Computed values

Within PET-OMat-S (machine-learned potential), antifluorite Mg2Ge in Fm-3m is found to have a softest optical mode frequency at q = 0 (negative if unstable) of 204.8 cm⁻¹. AuPd in R-3m (+2.4% (0001) biaxial strain, out-of-plane dimension fixed) was studied in PET-MAD-S 1.6 (machine-learned potential), where its softest optical mode frequency at q = 0 (negative if unstable) equals 91.34 cm⁻¹. Within PBE+D3(BJ), GeSiC2 in P-6m2 is found to have a softest optical mode frequency at q = 0 (negative if unstable) of 47.79 cm⁻¹ and an average ε∞ of 9.175. TiGeO4 in P-42_1m (cell parameters taken from SnGeO4) was studied in DFT (PBE), where its softest optical mode frequency at q = 0 (negative if unstable) equals -161.2 cm⁻¹. Within MACE-MPA-0 (machine-learned potential), VTaLi2N4 in C2/m is found to have a softest optical mode frequency at q = 0 (negative if unstable) of -278.3 cm⁻¹. Within SevenNet-l3i5 (machine-learned potential), Mn4SrO8 in R-3m is found to have a softest optical mode frequency at q = 0 (negative if unstable) of 80.01 cm⁻¹. Within DFT (PBE), ScBa2TaO6 in Pmm2 is found to have a softest optical mode frequency at q = 0 (negative if unstable) of -83.85 cm⁻¹, an average ε∞ of 4.970 and a static refractive index n(0) averaged over directions of 2.229. CrTiCN in P4/mmm was studied in MACE-MPA-0 (machine-learned potential) (remark: not the ground state), where its softest optical mode frequency at q = 0 (negative if unstable) equals 90.40 cm⁻¹. ferroelectric NbLiO3 (under 3 GPa pressure) was studied in DFT (PBE), where its softest optical mode frequency at q = 0 (negative if unstable) equals 141.4 cm⁻¹. cubic HfSrO3 in Pm-3m was studied in DFT (PBE), where its softest optical mode frequency at q = 0 (negative if unstable) equals -37.60 cm⁻¹. MgMnSSe in Pmm2 was studied in PET-OMat-S (machine-learned potential) (remark: not the ground state), where its softest optical mode frequency at q = 0 (negative if unstable) equals 81.08 cm⁻¹. Within DFT (PBEsol), Cd2GeSiO6 in R3 (+1.6% uniaxial strain along [0001]) is found to have a softest optical mode frequency at q = 0 (negative if unstable) of 108.0 cm⁻¹, an average ε∞ of 4.493, a static refractive index n(0) averaged over directions of 2.120 and a birefringence Δn (ne − no) of 0.080. GaAl2N3 in Immm (+0.8% uniaxial strain along [100]) was studied in DFT (PBEsol), where its softest optical mode frequency at q = 0 (negative if unstable) equals 185.7 cm⁻¹, its average ε∞ equals 5.966 and its static refractive index n(0) averaged over directions equals 2.442. In the lab, GaAl2N3 (alloy, P63mc) shows a refractive index of 2.211 (film, along c, prism coupling at 632.8 nm). InAlYN3 in P3m1 was studied in MACE-MPA-0 (machine-learned potential), where its softest optical mode frequency at q = 0 (negative if unstable) equals 90.70 cm⁻¹. Within DFT (PBEsol), ReW3 in P4/mmm is found to have a softest optical mode frequency at q = 0 (negative if unstable) of 100.3 cm⁻¹. Within DFT (PBEsol), GeSi3 in P3m1 (on the lattice of SnSi3) is found to have a softest optical mode frequency at q = 0 (negative if unstable) of 65.61 cm⁻¹. Within WC, RuO2 in P4_2/mnm (under 9 GPa pressure) is found to have a softest optical mode frequency at q = 0 (negative if unstable) of 146.3 cm⁻¹. Within PET-OMAD-S (machine-learned potential), GaK2BO4 in F-43m (under 5 GPa pressure) is found to have a softest optical mode frequency at q = 0 (negative if unstable) of -229.6 cm⁻¹. Within DFT (r2SCAN), Pt2ThSi2 in I4/mmm (-1.2% (100) biaxial strain) is found to have a softest optical mode frequency at q = 0 (negative if unstable) of 41.80 cm⁻¹. LiAlSn2O6 in R3 was studied in DFT (PBEsol), where its softest optical mode frequency at q = 0 (negative if unstable) equals 151.1 cm⁻¹. moschelite (HgI) in I4/mmm was studied in PET-OMAD-S+D3(BJ) (machine-learned potential), where its softest optical mode frequency at q = 0 (negative if unstable) equals 19.44 cm⁻¹. Within DFT (PBE), PbSrHf2O6 in P4mm (on the lattice of PbSrTi2O6) is found to have a softest optical mode frequency at q = 0 (negative if unstable) of -60.38 cm⁻¹. Within PET-MAD-S 1.6 (machine-learned potential), cinnabar HgTe (+0.75% (0001) biaxial strain) is found to have a softest optical mode frequency at q = 0 (negative if unstable) of 21.93 cm⁻¹. A 2D form of ZnSnTe2 was studied in PET-MAD-S 1.6 (machine-learned potential), where its softest optical mode frequency at q = 0 (negative if unstable) equals 26.63 cm⁻¹. Within DFT (PBEsol), a 2D form of HfSSe (uniaxial ε = +1.6% along the shortest lattice translation) is found to have a softest optical mode frequency at q = 0 (negative if unstable) of 105.8 cm⁻¹. Within DFT (PBE), brookite TiO2 in Pbca (+1.5% biaxial strain in the (100) plane) is found to have a softest optical mode frequency at q = 0 (negative if unstable) of 87.16 cm⁻¹. Cd4S3Te in P3m1 (-2.4% (0001) biaxial strain) was studied in DFT (PBEsol), where its softest optical mode frequency at q = 0 (negative if unstable) equals 24.96 cm⁻¹. Al2PAs in R3m was studied in GFN1-xTB (tight binding), where its softest optical mode frequency at q = 0 (negative if unstable) equals 66.89 cm⁻¹. Hg4SSe2Te in P3m1 was studied in DFT (r2SCAN), where its softest optical mode frequency at q = 0 (negative if unstable) equals 15.23 cm⁻¹. GeSiO4 in F-43m (cell parameters taken from HfSiO4) was studied in RPBE, where its softest optical mode frequency at q = 0 (negative if unstable) equals 96.53 cm⁻¹. A 2D form of BiSbSe2Te was studied in DFT (PBEsol), where its softest optical mode frequency at q = 0 (negative if unstable) equals 47.19 cm⁻¹. Within SevenNet-0 (machine-learned potential), In4AgNi in I422 is found to have a softest optical mode frequency at q = 0 (negative if unstable) of 29.58 cm⁻¹.